Co2P2O7 (P21/c): theory against experiment

Volume
- calculated, PBEsol: 10.6 Å³/atom
- calculated, r2SCAN+U+rVV10: 10.64 Å³/atom
- calculated, HSE06: 10.89 Å³/atom
- calculated, r2SCAN: 10.65 Å³/atom
- calculated, PET-OMat-S (machine-learned potential): 11 Å³/atom
- calculated, r2SCAN+U: 10.77 Å³/atom
- expt.: 10.72 Å³/atom (293 K, diffraction)